Simulation summary

We ran HSE06 on Li4FePdO6 (space group C2, monoclinic) and found that its calculated band gap is 1.2 eV. When Lu3PO3 (space group C2/m) is calculated with HSE06, the calculated band gap is 2.0 eV. We ran HSE06 on Li3PuS3 (space group R-3) and found that its calculated band gap is 2.4 eV. When Sc5TiAs6 (space group C2/m, monoclinic) is calculated with r2SCAN, the calculated band gap is 0.0 eV. We ran HSE06 on Cs3La2NpTe6 (space group C2/m) and found that its calculated band gap is 1.8 eV. We ran r2SCAN on NaPb2OsO6 (space group P21/c, monoclinic) and found that its calculated band gap is 0.0 eV. When BeAsH (space group Pmc21, orthorhombic) is calculated with HSE06, the calculated band gap is 0.8 eV. When La3AuZn2 (space group P4/mmm, tetragonal) is calculated with r2SCAN, the calculated band gap is 0.0 eV. When CaTiTeO6 (space group P-31c) is calculated with HSE06, the calculated band gap is 4.4 eV. We ran r2SCAN on SrCuMn2Se4 (space group Cmcm, orthorhombic) and found that its calculated band gap is 0.0 eV. When YbMn2As2 (space group P-3m1, trigonal) is calculated with HSE06, the calculated band gap is 0.7 eV. We ran HSE06 on SrBiMn2O6 (space group Cm, monoclinic) and found that its calculated band gap is 0.0 eV. When AgCrTiS4 (space group Cm, monoclinic) is calculated with HSE06, the calculated band gap is 1.0 eV. We ran HSE06 on Ga2SnTe4 (space group Cccm, orthorhombic) and found that its calculated band gap is 1.1 eV. We ran HSE06 on Li2HgGa2Cl6 (space group P-1) and found that its calculated band gap is 3.9 eV. We ran GW (G0W0 from r²SCAN) on AsO2 (space group Pnma, orthorhombic) and found that its calculated band gap is 6.7 eV. When Dy6Zn23 (space group Fm-3m) is calculated with r2SCAN (remark: 4f levels left out), the calculated band gap is 0.0 eV. When RbZn2(BO3)Br2 (space group R32) is calculated with HSE06, the calculated band gap is 5.4 eV. Experimentally, it has an optical gap of 5.79 eV (UV absorption edge). We ran HSE06 on Rb2TaOF5 (space group I4mm) and found that its calculated band gap is 7.1 eV. We ran HSE06 on Tl2(OH)Cl (space group P21/m, monoclinic) and found that its calculated band gap is 2.7 eV. We ran HSE06 on C14H16AlNS2 (space group P-1) and found that its calculated band gap is 3.5 eV. We ran r2SCAN on AgCuMgF6 (space group P-31c) and found that its calculated band gap is 0.4 eV. We ran r2SCAN on BaTi(PO4)2 (space group P-3m1, trigonal) and found that its calculated band gap is 2.8 eV. As measured, BaTi(PO4)2 (phase not stated) has a band gap of 3.8 eV (298 K). We ran r2SCAN on Sr11Os4O24 (space group I41/a, tetragonal) and found that its calculated band gap is 0.2 eV.